Calculated properties

We ran r2SCAN on a (10-12)-oriented surface of ScTaN2 (scandium tantalum nitride) (P63/mmc) and found that its work function Φ is 3.96 eV. When calcite-type aluminum orthoborate (R-3c) (temperature: 300) is calculated with r2SCAN, the c-axis lattice thermal conductivity at 300 K from the Boltzmann transport equation with r2SCAN is 42.54 W m⁻¹ K⁻¹. We ran the Boltzmann equation for a metal (r2SCAN, scaled by Ziman's formula, with PBEsol's spin-orbit correction) on Pd5CuHg3 (I4mm) (spin-orbit: if heavy) and found that its ρph(77 K) from Ziman's formula (r2SCAN, with any SOC correction) is 0.77 μΩ-cm. When BCSc (P63/mmc) is calculated with r2SCAN, the E_f is -0.66 eV atom⁻¹. When rosiaite-type calcium metaantimonate is calculated with HSE06, the theoretical direct band gap is 5.10 eV. We ran optB86b-vdW on CdCl2O8 (P-3m1) and found that its D_calc is 3.19 g cm⁻³ and its energy relative to competing phases is 289 meV/atom. We ran r2SCAN+rVV10 on BiInSe2 (bismuth indium selenide) (C2) and found that its net magnetization is 0.00 μB/atom. When Hf3V4O16 (P-4m2) (no spin) is calculated with r2SCAN+U, the shear modulus μ is 52.4 GPa and the Young's modulus is 142 GPa. We ran full matrix elements in PBEsol, on HSE06's bands on BrScTe (Pmmn) (carriers: electrons) and found that its electron mobility μe (full matrix elements) is 14 cm² V⁻¹ s⁻¹. We ran Boltzmann transport with scattering in proportion to the density of states (r2SCAN's bands fitted to HSE06's, with spin-orbit coupling) on ScTi2Co2Sb3 (Pmn21) (temperature: 600, bands: hse06, doping: 21) and found that its n-type Seebeck coefficient S (n = 10²¹ cm⁻³, T = 600 K, τ⁻¹ ∝ DOS) is -106 μV/K and its Seebeck coefficient at 600 K and a hole concentration of 10²¹ cm⁻³ with a scattering rate proportional to the density of states is 22 μV/K. We ran r2SCAN+rVV10 on intermetallic MgCoGa2 (I4/mmm) and found that its red-green coordinate a* minus yellow-blue coordinate b* is 7.0. We ran r2SCAN on CuInSSe (Pmm2) and found that its net magnetization is 0.00 μB/atom. When an intermetallic HfTi2Nb4Mo(10-17) slab (R3m) is calculated with r2SCAN, the surface energy γ is 2.25 J m⁻². When LuNi7O12 (lutetium nickel oxide) (Im-3) is calculated with r2SCAN, the D_calc is 7.12 g cm⁻³, the cohesive energy (E_coh) is 4.92 eV atom⁻¹ and the DOS at the Fermi level is 0.19 per eV per atom. When Be3Al9C3N7 (R3m) (temperature: 300) is calculated with Boltzmann equation in r2SCAN+rVV10, the average lattice thermal conductivity at 300 K (r2SCAN+rVV10) is 57.1 W m⁻¹ K⁻¹, the lattice contribution to the thermal conductivity along the least conducting axis at 300 K, calculated by solving the BTE with the r²SCAN functional is 40.71 W m⁻¹ K⁻¹, the κph anisotropy ratio (max/min, 300 K, r2SCAN-BTE) is 1.60, the mean ratio of phonon line width to phonon frequency at 300 K (DFT-BTE, r2SCAN) is 0.64 % and the fraction of the phonon thermal conductivity carried by interband tunneling at 300 K (r2SCAN BTE) is 1.03 %. We ran r2SCAN on Ho3OsO7 (holmium osmium oxide) (C2221) and found that its average volume per atom is 12.8 Å³/atom. We ran r2SCAN on a (101)-oriented surface of YCoN (yttrium cobalt nitride) (P42/mmc) and found that its work function Φ is 3.26 eV. When a (-111)-oriented surface of ErBO3 (erbium orthoborate) (P-1) is calculated with r2SCAN, the surface energy γ is 1.17 J m⁻². We ran r2SCAN+rVV10 on S8SrTiTl5V (P21) and found that its bulk modulus K is 25 GPa. We ran vdW-DF-cx on LuSe2 (lutetium selenide) (P21/c) and found that its E_f is -1.52 eV atom⁻¹. When ZnAl2S4 (Fd-3m) is measured, the volume is 17.88 Å³/atom (diffraction). We ran r2SCAN+rVV10 on ZnAl2S4 (Fd-3m) and found that its average volume per atom is 17.8 Å³/atom. When intermetallic Ru2NbIn (Fm-3m) (temperature: 300, mass of: Nb, mass: 50.9) is calculated with Boltzmann equation in r2SCAN+rVV10, with Nb's mass set to 50.9 (remark: without scattering by electrons), the b-direction κph at 300 K from the Peierls–Boltzmann equation at the r²SCAN level, with one element assigned a different atomic mass is 18.86 W m⁻¹ K⁻¹ and the lattice thermal conductivity along the c axis at 300 K (BTE, r2SCAN, one element's mass modified) is 18.86 W m⁻¹ K⁻¹. We ran Boltzmann equation in PET-OMat, on a structure that the potential relaxed and DFT didn't on nickel orthosilicate spinel (temperature: 300) (remark: without scattering by spins) and found that its lattice thermal conductivity along the b axis at 300 K from the Boltzmann transport equation with a machine-learning potential is 24.67 W m⁻¹ K⁻¹ and its κph ∥ c (300 K, BTE, ML potential) is 24.67 W m⁻¹ K⁻¹. When NbVO5 (niobium vanadium oxide) (P21/c) is calculated with r2SCAN+U, the net magnetization is 0.00 μB/atom. When a (100)-oriented surface of Cs2Sn2Te5 (cesium tin telluride) (C2/c) is calculated with r2SCAN+rVV10, the surface energy γ is 0.16 J m⁻². When CuPd3O4 (copper palladium oxide) (Pmna) (temperature: 300) is calculated with HSE06 (remark: without scattering by spins), the HSE06 BTE lattice thermal conductivity κL in the best-conducting direction at 300 K is 79.69 W m⁻¹ K⁻¹, the mean phonon thermal conductivity κph at 300 K for isotopically pure material (Boltzmann transport, HSE06) is 81.12 W m⁻¹ K⁻¹, the κph(300 K) along a from HSE06 Boltzmann transport calculations is 79.69 W m⁻¹ K⁻¹, the BTE-calculated LTC along the b axis at 300 K using HSE06 is 67.32 W m⁻¹ K⁻¹ and the lattice thermal conductivity along the c axis at 300 K (BTE, HSE06) is 75.75 W m⁻¹ K⁻¹. We ran HSE06 on GaP2RbSi7 (Pm) and found that its theoretical Eg is 1.10 eV. When Cu2Te (C2/m) is calculated with r2SCAN, the net magnetization is 0.00 μB/atom. We ran r2SCAN+U on CrGe2Li6Mg3O12 (P1) and found that its D_calc is 3.21 g cm⁻³ and its energy relative to competing phases is 26 meV/atom. We ran HSE06 on Suzuki-type Cl8Li6Mg (Fm-3m) and found that its net magnetization is 0.00 μB/atom. When ScAl5N5 (scandium aluminum nitride) (P3m1) is calculated with r2SCAN, the bulk modulus K is 182 GPa. We ran HSE06 on GeB2O5 (P1) and found that its average volume per atom is 15.9 Å³/atom.